{"compound": "Sc₂GeSiO₇", "space_group": "Cm", "method": "PBEsol", "formation energy [eV per atom]": -2.9}
{"compound": "La₂SnS₅", "space_group": "Pbam", "method": "PBE", "formation energy [eV per atom]": -1.5}
{"compound": "YCI", "space_group": "C2/m", "system": "isolated sheet, 1-layer-thick film", "method": "LDA", "formation energy [eV per atom]": -1.1}
{"compound": "In₇As₆Sb", "space_group": "R3m", "method": "r2SCAN", "formation energy [eV per atom]": -0.4}
{"compound": "WMoSTe3", "space_group": "C2/m", "system": "sheet, 1 layer", "method": "rVV10", "formation energy [eV per atom]": -0.2}
{"compound": "CaHfO₂Te", "space_group": "I4mm", "method": "PBEsol", "remark": "doubtful: it includes the strain energy of another functional's geometry", "formation energy [eV per atom]": -2.6}
{"compound": "chalcopyrite MgSnP₂", "method": "MACE-MPA-0 (machine-learned potential)", "formation energy [eV per atom]": -0.3}
{"compound": "Ge₂SiC", "space_group": "Pmn2₁", "method": "optB86b-vdW", "remark": "doubtful: it includes the strain energy of another functional's geometry", "formation energy [eV per atom]": 0.2}
{"compound": "CuSe₂", "space_group": "Pnnm", "method": "PET-MAD-S 1.6 (machine-learned potential)", "formation energy [eV per atom]": -0.1, "experiment": "formation enthalpy = -43.1 kJ/mol (at 298 K, by calorimetry)"}
{"compound": "Ag₂CuAl", "space_group": "I-4m2", "method": "PBEsol", "formation energy [eV per atom]": -0.1}
{"compound": "Sr₂HfPbO₆", "space_group": "P4/mmm", "method": "PBE", "remark": "doubtful: it includes the strain energy of another functional's geometry", "formation energy [eV per atom]": -2.5}
{"compound": "Li₂SO", "space_group": "P6₃mc", "method": "PBE", "formation energy [eV per atom]": -1.1}
{"compound": "IrRuNi₂Cu₄Al₈", "space_group": "Immm", "method": "WC", "remark": "doubtful: it includes the strain energy of another functional's geometry", "formation energy [eV per atom]": -0.5}
{"compound": "dolomite-type CaB₂SnO₆", "method": "PBEsol", "formation energy [eV per atom]": -2.5}
{"compound": "Sb₄S₃Se₃", "space_group": "Pmc2₁", "method": "MACE-MPA-0+D3(BJ) (machine-learned potential)", "formation energy [eV per atom]": -0.3}
{"compound": "Ga₂AlBP₄", "space_group": "Cm", "method": "LDA", "remark": "doubtful: it includes the strain energy of another functional's geometry", "formation energy [eV per atom]": -0.3}